DFT-LDA predicts that a freestanding sheet of MgI₂ (space group R3̄m) (2 layers) has a calculated min. direct gap of 3.727 eV.
hybrid DFT (HSE06) predicts that the InAlAsSb(110) surface (space group Pmn2₁) (15.0 Å film) has a calculated min. direct gap of 1.527 eV.
hybrid DFT (HSE06) gives a (010) film of HgGa2Se2 (about 9 Å thick ({11-20} on the underlying hexagonal axes)) a calculated min. direct gap of 1.498 eV.
hybrid DFT (HSE06) gives the InNbO₄(010) surface (space group P2/c) (17.4 Å film) a calculated min. direct gap of 4.905 eV.
hybrid DFT (HSE06) predicts that the Cu₂HgGeS₃Te(010) surface (space group Cm) (7.9 Å film) has a calculated min. direct gap of 2.115 eV.
DFT-LDA gives the Ga₂AlAsSe₃(010) surface (space group Cm) (3.9 Å film) a calculated min. direct gap of 2.446 eV.
MS1 predicts that a freestanding sheet of GeP (space group R3̄m) (3 layers) has a calculated min. direct gap of 1.871 eV. Measurements on bulk GeP (C2/m) find a band gap of 0.9 eV.
HISS predicts that a sheet of WMoS2Te2 (space group P2/m) (2 layers) has a calculated min. direct gap of 1.820 eV.
HSE12s+SOC gives the Ca₂MgAsSb(100) surface (space group Cmc2₁) (4.4 Å film) a calculated min. direct gap of 0.864 eV.
HISS gives a freestanding sheet of WTe₂ (space group P6̄m2) (2 layers) a calculated min. direct gap of 1.494 eV and an orientationally averaged effective hole mass (harmonic average) of 0.340 m0.
DFT (r2SCAN) predicts that the CdHg₄Se₃Te₂(100) surface (space group Imm2) (4.5 Å film) has a calculated min. direct gap of 1.322 eV.
HSE12+SOC gives CsPdBr₃ (space group C2/m) a calculated min. direct gap of 3.126 eV and an orientationally averaged effective hole mass (harmonic average) of 2.195 m0.
HISS gives the MgCdS₂(010) surface (space group Pmc2₁) (7.0 Å film) a calculated min. direct gap of 3.949 eV.
hybrid DFT (HSE06) gives the PbCd₂STe₂(112̄0) surface (space group P3m1) (7.0 Å film) a calculated min. direct gap of 2.389 eV.
DFT (PBEsol) gives a (010) film of In5P4Sb (about 11 Å thick ({110} on the underlying cubic axes), with As for the outermost P) a calculated min. direct gap of 0.458 eV.
hybrid DFT (HSE06) predicts that the (100) surface of GeSi3 (space group Pmmn) (9.7 Å film, hydrogen-capped) has a calculated min. direct gap of 1.664 eV.
GW (G0W0 from r²SCAN) predicts that the (11-20) surface of Ca2AsI (space group R-3m) (4.3 Å film) has a calculated min. direct gap of 3.169 eV.
hybrid DFT (HSE06) predicts that the Si₂CGe(010) surface (space group Cm) (10.0 Å film) has a calculated min. direct gap of 1.264 eV.
sX-LDA predicts that LaAuAsH (space group P3m1) has a calculated min. direct gap of 0.625 eV.
DFT (PBEsol) predicts that the Li₂CaAg₂As₂(101̄1) surface (space group R3̄m) (11.2 Å film) (remark: doubtful: the gap is so narrow that the bands may be crossed or inverted) has a calculated min. direct gap of 0.127 eV.
HSE06+D3 predicts that a freestanding sheet of Sr₂ZnO₂I₂ (space group I4/mmm) (3 layers) has a calculated min. direct gap of 4.100 eV.
r²SCAN+D3(BJ) gives a sheet of Sn2PtS6 (space group C2/m) (1 layer) a calculated min. direct gap of 2.226 eV.
DFT (r2SCAN) gives the MgPb₂SSe₂(112̄0) surface (space group P3m1) (4.1 Å film) a calculated min. direct gap of 2.755 eV.
HSE06+D3 predicts that a freestanding sheet of Sn₂SSe₃ (space group R3̄m) (2 layers) has a calculated min. direct gap of 1.473 eV.
hybrid DFT (HSE06) predicts that the Sc₂InGa₂N₅(001) surface (space group C2/m) (9.9 Å film) has a calculated min. direct gap of 1.600 eV.
HISS+SOC predicts that the Ba₃Lu₂O₆(101) surface (space group I4/mmm) (8.4 Å film) has a calculated min. direct gap of 4.461 eV.
HSE06+D3 predicts that a freestanding sheet of PtSe₂ (space group R3̄m) (1 layer) has a calculated min. direct gap of 2.279 eV.
HISS predicts that the (11-20) surface of RbKCd2As2 (space group P-3m1) (11.3 Å film) has a calculated min. direct gap of 1.321 eV.
HISS+SOC gives the CaBi₂O₄(010) surface (space group Fdd2) (14.9 Å film) a calculated min. direct gap of 2.753 eV.
HSE12 gives the MgSnF₆(112̄0) surface (space group R3̄) (10.6 Å film) a calculated min. direct gap of 7.868 eV.
hybrid DFT (HSE06) predicts that InAlPSb (space group Cc) has a calculated min. direct gap of 1.707 eV and an orientationally averaged effective hole mass (harmonic average) of 0.196 m0.
hybrid DFT (HSE06) gives a (001) slab of SrCo₄Ge₆ (about 8 Å thick (on the ordered crystal's own axes), with Si for the outermost Ge) a calculated min. direct gap of 0.257 eV.